Simulation summary

Formula	Symmetry	System	Method	Result	measured
Sr2VO(PO4)2	Cc	-	r2SCAN+U	formation energy from the elements -3.00 eV per atom	-
Sc<sub>4</sub>Al<sub>4</sub>O<sub>11</sub>	P1	-	r²SCAN	r2SCAN phonon thermal conductivity in the a direction at 300 K from Boltzmann transport theory 9.59 W m-1 K-1; b-axis lattice thermal conductivity at 300 K from the Boltzmann transport equation with r2SCAN 9.28 W m-1 K-1; κ<sub>ph</sub> ∥ c (300 K, BTE, r2SCAN) 8.87 W m-1 K-1; mean free path above which phonons carry half of the heat at 300 K (Boltzmann transport, r²SCAN) 49.7 nm; lattice contribution to the thermal conductivity at 300 K (directional average, single isotope per element, r2SCAN + BTE) 9.25 W m-1 K-1; τ<sub>4ph</sub>⁻¹/τ<sub>tot</sub>⁻¹ for heat-carrying modes (r2SCAN-BTE, T = 300 K) 6.0 %	-
Y5Al2O2	Imma	-	GGA-PBEsol	cell volume per atom 22.2 Å³ per atom	-
Ti3C2P	P63/mmc	(10-11) surface	r²SCAN	surface energy γ 2.13 J/m²	-
Ca<sub>3</sub>NF<sub>3</sub>	Pm-3m	(1 1 0) slab	r2SCAN+rVV10	surface energy γ 0.96 J/m²	-
ZrMnFe	Amm2	-	r²SCAN	largest atom-resolved magnetic moment 3.12 Bohr magnetons; spontaneous magnetization 0.72 T; magnitude of the spin polarisation of the Fermi-level density of states 10 %; energy by which FM order is favored over the best competing order -34 meV per magnetic atom	-
Rb<sub>2</sub>HgSnSe<sub>4</sub>	I-42m	-	r2SCAN+rVV10	volumetric mass density 5.58 g/cm³; E<sub>hull</sub> (compound itself excluded from the hull) -22 meV atom⁻¹; cohesive energy per atom 2.97 eV per atom	-
C12A7:e- (Ca<sub>6</sub>Al<sub>7</sub>O<sub>16</sub>)	I-43d	-	r2SCAN+rVV10	cell volume per atom 14.8 Å³ per atom	volume = 14.79 Å³/atom (diffraction)